DFT results

We ran DFT-LDA on Heusler FeCo2Ge (Fm-3m) and found that its energy of formation is -0.13 eV per atom. In experiments on FeCo2Ge (Fm-3m), the formation enthalpy is -0.12 eV per atom (give or take 0.022, at 298 K, by direct synthesis calorimetry).

We ran revPBE on C14 Cr2Ti and found that its lattice constant a is 4.906 Å and its lattice constant c is 7.873 Å. In the lab, it shows a = 4.9, c = 7.927 Å (hexagonal, high-temperature form).

When rhombohedral KIO3 (R3m) is calculated with r²SCAN+D4, the static permittivity is 9.4. Experiment gives KIO3 (P1) a static permittivity of 16.9 (at 2 MHz).

When orthorhombic europium(III) fluoride is calculated with optB86b-vdW, the volume is 12.8 Å³ per atom. As measured, it has a volume of 12.74 Å³/atom (diffraction).

When OsTe2 (Pa-3) is calculated with r2SCAN meta-GGA, the cohesive energy is 4.35 eV per atom.

When chalcopyrite lithium indium telluride is calculated with r²SCAN0, the volume is 32.9 Å³ per atom.

When zinc-blende AlP (F-43m) is calculated with optB86b-vdW, the lattice constant a is 5.490 Å. Measurements on AlP (F-43m) find a = 5.463 Å (zincblende, 300 K).

We ran r²SCAN0 on L12 Rh3Zr and found that its isotropic shear modulus is 142 GPa, its isotropic Young's modulus is 358 GPa, its isotropic Poisson's ratio is 0.262, its elastic constant C11 is 392 GPa, its elastic constant C12 is 180 GPa and its elastic constant C13 is 180 GPa.